Calculated properties

compound; symmetry; system; lab value; theory; remark; result
tetragonal Mg2AgSn2; I41/amd, #141; (001) surface, t_film = 10.5 Å; -; DFT (PBEsol); -; surface energy 0.6 J/m²
monoclinic GeSSe; P21/m, #11; two-dimensional crystal, 1L; -; PBE+D3(BJ); -; "mean nearest-neighbour distance 2.459 angstrom; separation of the outermost nuclei along the surface normal 3.065 angstrom; lattice constant a 3.494 angstrom; lattice parameter b 6.060 angstrom"
Ta3Ni2Si; Fd-3m; neutral Ta vacancy, 24-atom cell; -; r2SCAN meta-GGA; -; density of states within about 0.4 eV of the Fermi energy 0.809 states/eV per atom
orthorhombic Hg2SSe; Pmc21, #26; (110) surface, t_film = 3.7 Å; -; DFT (PBEsol); -; calculated smallest valence-to-conduction band gap at the same k-point 0.860 eV
rhombohedral alite (tricalcium silicate); -; N_O center (site 6 of 9), 1 out of 15; -; DFT (PBEsol); -; "total spin moment per cell 1 μB; maximum local spin moment 0.446 μB"
Cd2Zn2SeTe3; R3m; -; -; PBE0; -; calculated smallest valence-to-conduction band gap at the same k-point 1.907 eV
In2Ga2AlAs2P3; Cm; -; -; PBEsol+D3(BJ); doubtful: it includes the strain energy of another functional's geometry; formation energy referenced to the Cm phases of In2Ga2AlP5 and In2Ga2AlAs5 3.467 meV/atom
TaMoC2; Imm2; (100) surface, 8.8 Å film; -; r2SCAN meta-GGA; -; workfunction 4.0 eV
tetragonal LaFeSi; P4/nmm, #129; -; -; DFT (PBE); doubtful: it includes the strain energy of another functional's geometry; formation energy per atom -0.6 eV/atom
Ge (germanium); -; (111) surface, 10.0 Å film with H-terminated surfaces; -; r2SCAN meta-GGA; -; IP 4.7 eV
rhombohedral CuCrSe2 (copper chromium diselenide); R3m, #160; -; -; DFT-LDA; -; net magnetization 0.7 μ_B/atom
α-germanium selenide; -; two-dimensional crystal, 1L; GeSe (Pnma): smallest direct gap 1.52 eV (nanostructure, 4 layers, diffuse reflectance); DFT-LDA; -; calculated smallest valence-to-conduction band gap at the same k-point 1.099 eV